Calculated properties

## Al2Ga5N5P2 (Cm, no. 8)
DFT-r2SCAN results
volume: 13.3 A^3/atom

## Al3CoRhIr (P4mm, no. 99)
r²SCAN+rVV10 results
volume: 12.6 A^3/atom

## Sc5IrPt4 (P4/mmm)
PET-OMat-S (machine-learned potential) results
volume: 17.8 A^3/atom

## ordered TaSe1.5S1.5 (Pm, no. 6)
r²SCAN+D3(BJ) results
volume: 20.2 A^3/atom

## RhAl8 (I4/mmm)
DFT-PBEsol results
volume: 15.4 A^3/atom

## Cu4AgDy (I-4m2, no. 119)
DFT-PBEsol results
volume: 14.5 A^3/atom

## Ni5As (C2/m, no. 12)
DFT-PBEsol results
volume: 10.9 A^3/atom

## TlLi2AsSeS3 (Cm, no. 8)
SevenNet-0 (machine-learned potential) results
remark: doubtful: it relaxed to a cell whose proportions differ from the given one's by over 8%
volume: 23.7 A^3/atom

## Al2Ca2O5 (Ima2, no. 46)
DFT-PBEsol results
volume: 11.3 A^3/atom

## InAuAg2 (Imm2, no. 44)
DFT-PBEsol results
volume: 17.8 A^3/atom

## Sn2Ta (Fddd, no. 70)
r²SCAN+D3(BJ)-ATM results
volume: 22.1 A^3/atom
experimental value: volume 22.04 Å³/atom (diffraction)

## Hg4Po3Te (Pm-3m, no. 221)
DFT-HSE06 results
volume: 29.7 A^3/atom

## V2CoS4 (C2/m, no. 12)
DFT-r2SCAN results
volume: 14.3 A^3/atom

## Pd7V5 (C2/m, no. 12)
DFT-PBEsol results
volume: 13.8 A^3/atom

## MgZnO2 (P-6m2)
PBEsol+D3 results
volume: 11.1 A^3/atom

## Si8P7N (Cm, no. 8)
DFT-r2SCAN results
volume: 19.2 A^3/atom